{"formula": "spinel Y₂MgSe₄", "case": "interstitial H atom", "xc": "the study of a defect (r2SCAN+rVV10, against HSE06's band edges)", "defect's formation energy in mid-gap, under the growth that favours it [eV]": 1.48}
{"formula": "Cu₅Zn₂Sc₂S₈", "sg": "Pm", "xc": "DFT (r2SCAN)", "net magnetic moment [μB per atom]": 0.0}
{"formula": "Cu: the Cu(111) surface with 3 O added, structure c70007", "xc": "DFT (r2SCAN)", "energy from the start [eV]": -0.40}
{"formula": "LuSb₂O₄Cl", "sg": "P4/mmm", "xc": "DFT (r2SCAN)", "density [g/cm³]": 7.01, "energy above competing phases [meV/atom]": -17, "cohesive energy [eV/atom]": 4.95}
{"formula": "PbB2TeO6", "sg": "R-3", "xc": "r2SCAN+rVV10", "hole mass in the heaviest direction [mₑ]": 1.11, "holes' distance to the next band at their edge [eV]": 2.50, "electrons' least distance to the next band, among the states near their edge [eV]": 0.69, "holes' least distance to the next band, among the states near their edge [eV]": 2.33}
{"formula": "praseodymium oxytelluride", "sg": "I4/mmm", "xc": "hybrid DFT (HSE06)", "remark": "4f levels left out", "calculated band gap [eV]": 2.4, "measured": "band gap 2.6 eV (powder, diffuse reflectance)"}
{"formula": "MgO: MgO with 1 B, 1 O and 2 H added, and 2 Mg removed, in charge state −1, structure 3fa5a7", "xc": "PBEsol", "energy from the start [eV]": -6.43}
{"formula": "Sr2YO2(AsO4)", "sg": "Cmc21", "xc": "DFT-PBE", "net magnetic moment [μB per atom]": 0.0}
{"formula": "ThIr3Ge2", "sg": "P6/mmm", "xc": "r2SCAN+rVV10", "formation energy [eV per atom]": -0.7}
{"formula": "ordered Ba₀.₅Sr₀.₅O", "sg": "P4mm", "xc": "DFT (r2SCAN)", "formation energy [eV per atom]": -2.8}
{"formula": "MgZn2F6", "sg": "P-31m", "xc": "r2SCAN+rVV10, averaged at 300 K", "mean hole mass [mₑ]": 3.14}
{"formula": "Br on Si(111) at +0.8% strain", "xc": "LDA", "grafting energy [eV per site]": -0.725, "ionisation potential [eV]": 5.46, "electron affinity [eV]": 5.04}
{"formula": "PtAl₁₂", "sg": "Cmmm", "xc": "DFT (r2SCAN)", "formation energy [eV per atom]": -0.2}
{"formula": "TbPdSb₂", "sg": "P4/nmm", "xc": "DFT (r2SCAN)", "density [g/cm³]": 8.97, "energy above competing phases [meV/atom]": 68, "states at Fermi level [per eV per atom]": 0.55}
{"formula": "cubic strontium ferrate(IV)", "xc": "r2SCAN+U", "net magnetic moment [μB per atom]": 0.8, "measured": "saturation moment per atom 0.7 μB (in a saturating field, 4 K, pulsed-field magnetization along [111])"}
{"formula": "MnP-type rhodium monoarsenide", "xc": "DFT (r2SCAN)", "density [g/cm³]": 9.46, "energy above competing phases [meV/atom]": 23, "cohesive energy [eV/atom]": 4.68, "states at Fermi level [per eV per atom]": 0.43, "measured": "density 9.72 g/cm³ (cherepanovite, natural mineral with minor Ru, Pt, Ni, calculated from X-ray cell)"}
{"formula": "Nd₃Cu₄Ge₄(121) slab", "sg": "Immm", "xc": "DFT (r2SCAN)", "adsorption energy of whole H2 in r2SCAN [eV]": -0.16}
{"formula": "Pt/Rh/Pt(111) sandwich structure at a lattice strain of −1.3% and a temperature of 150 °C", "xc": "RPBE", "d-band centre [eV]": -2.41, "lowest exchange energy with the second layer [eV]": 0.35}
{"formula": "SnSe:Na (N_Na = 10^19.05 cm⁻³, T_growth = 700 °C, anion share = 0.6)", "xc": "r2SCAN", "remark": "in holes, at the solubility limit", "log10 of the doping limit per cm³": 20.62}
{"formula": "UReO₆", "sg": "Pnma", "xc": "DFT (r2SCAN)", "formation energy [eV per atom]": -2.4}
{"formula": "SrCdGeS₄(100) slab", "sg": "I4̄", "xc": "HSE06, with the vacuum from r2SCAN", "ionisation energy by HSE06 [eV]": 6.76, "electron affinity by HSE06 [eV]": 3.88}
{"formula": "InGeAsO6", "sg": "P312", "xc": "r2SCAN+rVV10", "density [g/cm³]": 6.35, "energy above competing phases [meV/atom]": -25, "cohesive energy [eV/atom]": 4.74}
{"formula": "ZnTe incorporating 10% CdTe and 10^17.9 phosphorus atoms per cm³, grown at 950 °C with anion share 0.48 under a hydrogen pressure of 10^−1 bar and subsequently heat-treated at 400 °C", "xc": "HSE (33% exchange) defect energies with mass action", "remark": "in holes, at the solubility limit", "log10 of the doping limit per cm³": 19.13}
{"formula": "C15 LaPt₂", "sg": "Fd3̄m", "xc": "DFT-PBEsol", "calculated band gap [eV]": 0.0, "measured": "band gap 0 eV (a metal, no gap)"}
{"formula": "Li₄La₃Ge₄(011) slab", "sg": "Immm", "xc": "DFT-PBE", "surface energy [J/m²]": 0.9}
{"formula": "Rb₂CaHf₁₁N₁₆", "sg": "C2/m", "xc": "DFT (r2SCAN)", "formation energy [eV per atom]": -1.7}
{"formula": "Zn ZIF with H at position 2 and Cl at 4 and 5", "xc": "PBE-D3", "stiffness under even strain [GPa]": 7.32, "static permittivity": 2.37, "largest sphere that fits [Å]": 8.25}
{"formula": "CZSiS", "sg": "Pnma", "xc": "r2SCAN+rVV10", "volume [Å³ per atom]": 18, "measured": "Cu2ZnSiS4 (Pmn21): volume 18.26 Å³/atom (296 K, diffraction)"}
{"formula": "ZrO2: monoclinic ZrO2 with 1 C added and 3 O removed, in charge state −1, structure ccbadf", "xc": "PBEsol", "energy from the start [eV]": -0.32}
{"formula": "PtIn₆Ge₂O₉", "sg": "Fm3̄m", "xc": "DFT (r2SCAN)", "formation energy [eV per atom]": -1.6}
{"formula": "La5Ni6Si6", "sg": "I4/mmm", "xc": "r2SCAN+rVV10", "density [g/cm³]": 6.36, "energy above competing phases [meV/atom]": 31, "cohesive energy [eV/atom]": 5.41, "states at Fermi level [per eV per atom]": 0.76}
{"formula": "RbCdHfF₇", "sg": "Cmcm", "xc": "DFT (r2SCAN)", "volume [Å³ per atom]": 16}